Calculated properties

CdZnSi2As4 [I-4] by PBEsol -> bulk modulus B0 71 GPa
HfMoS3Te [P3m1], at 4 GPa by r2SCAN+D3(BJ) -> DOS within ~0.2 eV of EF 0.597 states/eV per atom
Hf1 Pt1 [P4/nmm] by r2SCAN -> cell parameter a 3.571 Å, unit-cell parameter c 5.931 Å, density 16.41 g/cc, mean NN distance 2.720 Å, average distance between Hf and its 10 nearest neighbours 2.987 Å
AgInSn2 [P4/mmm] by PBEsol (remark: without LO-TO splitting) -> highest-frequency Γ mode without LO–TO splitting 112 cm^-1
MoP2 [C2/m], -1.5% biaxial strain in the (001) plane by r2SCAN (remark: without LO-TO splitting) -> highest-frequency Γ mode without LO–TO splitting 488 cm^-1
BiNbO4 [C2] by PET-OMAD-S (machine-learned potential) -> volume 15.4 Å^3/atom; vs experiment: BiNbO4 (P-1): volume 13.55 Å³/atom (diffraction)
Ca1 Cu1 O2 [P4/mmm], -0.75% [110] uniaxial strain by PET-MAD-S 1.6 (machine-learned potential) (remark: without LO-TO splitting) -> highest-frequency Γ mode without LO–TO splitting 606 cm^-1; vs experiment: Ca1 Cu1 O2 (infinite-layer, P4/mmm): highest zone-centre phonon 573 cm⁻¹ (film, 300 K, infrared reflectivity)
Hf1 N1 V2 [P4/nmm] by PBEsol -> formation enthalpy -0.95 eV per atom
Cd3HgZn2Te6 [Cm] by r2SCAN -> formation enthalpy -0.49 eV per atom
Au1 Co1 Sn4 [P4/mmm] by mBEEF -> formation enthalpy -0.15 eV per atom
Cu4 Zn5 [I4/mmm], pressure: 4 GPa by r2SCAN+D3(BJ) -> volume 12.0 Å^3/atom
Mg3 O7 Zn4 [R3m], under biaxial strain of +3% in the (0001) plane by r2SCAN -> cell parameter a 3.322 Å, unit-cell parameter c 53.90 Å, density 4.318 g/cc, mean NN distance 1.982 Å, minimum first-shell coordination distance d_min of Mg 1.982 Å, longest Mg bond length in the first coordination shell 2.010 Å
hcp Pt [P63/mmc] by r2SCAN -> volume 15.4 Å^3/atom; vs experiment: Pt (Fm-3m): volume 15.09 Å³/atom (diffraction)
S2 Se1 Sr6 Te3 [C2] by r2SCAN -> average distance between S and its 6 nearest neighbours 3.130 Å, average distance between Te and its 6 nearest neighbours 3.286 Å
Ba2 O6 Se1 Sr1 [Fm-3m] by LDA -> formation enthalpy -2.49 eV per atom
Cd2 Cu1 Ga1 S4 [I-4], at the lattice parameters of CuHg2GaS4 by MS2 -> calculated electronic band gap 0.74 eV